First-principles data

AuIn2SbTe2 [I-4m2]; rVV10 (remark: without LO-TO splitting); top zone-centre optical mode: 165 cm-1
MgTa2C [R-3m]; PBEsol (remark: without LO-TO splitting); top zone-centre optical mode: 685 cm-1
BeS [P4/nmm]; rev-vdW-DF2 (remark: without LO-TO splitting); top zone-centre optical mode: 678 cm-1
ordered TaSe0.75S1.25 [Cm]; r2SCAN+D3(BJ) (remark: without LO-TO splitting); top zone-centre optical mode: 361 cm-1
InGaBAlP4 [Pm], -1.2% [001] uniaxial strain; HSE06 (remark: without LO-TO splitting); top zone-centre optical mode: 651 cm-1
ScIn2N3 [P-3m1], -2.25% (0001) biaxial strain; PBEsol (remark: without LO-TO splitting); top zone-centre optical mode: 614 cm-1
L12 PdCu3 [Pm-3m]; PBEsol (remark: without LO-TO splitting); top zone-centre optical mode: 250 cm-1
stannite-type Cu2HgGeS4, -2.25% [110] uniaxial strain; LDA (remark: without LO-TO splitting); top zone-centre optical mode: 380 cm-1
Al3As2Sb [I-4m2], +1.5% (110) biaxial strain; PBEsol (remark: without LO-TO splitting); top zone-centre optical mode: 362 cm-1
Sr3CoO6 [C2/m], same cell size and shape as Ba3CoO6; r2SCAN (remark: without LO-TO splitting); top zone-centre optical mode: 608 cm-1
nitrogen(IV) oxide [P-1], at 4 gigapascals; optPBE-vdW (remark: without LO-TO splitting); top zone-centre optical mode: 1732 cm-1; vs lab value: NO2 (Im-3) at ambient pressure: highest zone-centre phonon 1724 cm⁻¹ (Raman)
La6MoO12 [R-3], at 8 GPa; r2SCAN (remark: without LO-TO splitting); top zone-centre optical mode: 759 cm-1
PtZn2 [P-3m1]; HISS (remark: without LO-TO splitting); top zone-centre optical mode: 197 cm-1
Na4ZnAs2 [R-3m], -2.4% (0001) biaxial strain; PET-MAD-S 1.6 (machine-learned potential) (remark: without LO-TO splitting); top zone-centre optical mode: 340 cm-1
Pb2GeSiO8 [C2/m]; MACE-MPA-0 (machine-learned potential) (remark: without LO-TO splitting); top zone-centre optical mode: 681 cm-1
Rb2AgAsF6 [Fm-3m]; r2SCAN+D3(BJ)-ATM (remark: without LO-TO splitting); top zone-centre optical mode: 478 cm-1
tetragonal lanthanum orthovanadate [I4_1/amd], at 1.5 gigapascals; PBEsol (remark: without LO-TO splitting); top zone-centre optical mode: 879 cm-1; vs lab value: LaVO4 (monazite, P21/c) at ambient pressure: highest zone-centre phonon 881 cm⁻¹ (infrared)
TiS2 [P42/mnm]; PBEsol (remark: without LO-TO splitting); top zone-centre optical mode: 403 cm-1
In2Ga2AlN5 [R3m]; r2SCAN (remark: without LO-TO splitting); top zone-centre optical mode: 771 cm-1
Rb3InP2 [Ibam]; r2SCAN (remark: without LO-TO splitting); top zone-centre optical mode: 266 cm-1
Ta2Nb2Pt [Cm], +1.2% uniaxial strain along [010]; SevenNet-l3i5 (machine-learned potential) (remark: without LO-TO splitting); top zone-centre optical mode: 180 cm-1
AuCuHgSiS4 [I-4]; PET-MAD-S 1.6 (machine-learned potential) (remark: without LO-TO splitting); top zone-centre optical mode: 476 cm-1
Cs2VOF5 [I4mm]; r2SCAN (remark: without LO-TO splitting); top zone-centre optical mode: 963 cm-1
HfSi4C5 [Cm]; PBEsol (remark: without LO-TO splitting); top zone-centre optical mode: 1047 cm-1
Ti2Ge5C7 [R3m], -1.2% (0001) biaxial strain; r2SCAN (remark: without LO-TO splitting); top zone-centre optical mode: 786 cm-1
vanadium(IV) sulfide [R-3m], -1.6% (0001) biaxial strain; HSE06+D3(BJ) (remark: without LO-TO splitting); top zone-centre optical mode: 517 cm-1; vs lab value: unstrained VS2 (P-3m1): highest zone-centre phonon 390 cm⁻¹ (powder, 5 K, far-infrared absorption in a CsI pellet)
TaW2B6 [R-3m]; HISS (remark: without LO-TO splitting); top zone-centre optical mode: 936 cm-1
hexagonal InGaO3, shear strain of +1.5% between the [0001] and [11-20] directions; r2SCAN+D4 (remark: without LO-TO splitting); top zone-centre optical mode: 681 cm-1
Sc6O [P-31m]; MACE-MPA-0 (machine-learned potential) (remark: without LO-TO splitting); top zone-centre optical mode: 375 cm-1
Ir4P4Te3S [R3], +1.5% (0001) biaxial strain; MACE-MPA-0 (machine-learned potential) (remark: without LO-TO splitting); top zone-centre optical mode: 356 cm-1
CaCuAl [I4/mmm]; PBEsol (remark: without LO-TO splitting); top zone-centre optical mode: 344 cm-1
Al4CO4 [Cmc21], +2.25% uniaxial strain along [001]; HSE06 (remark: without LO-TO splitting); top zone-centre optical mode: 913 cm-1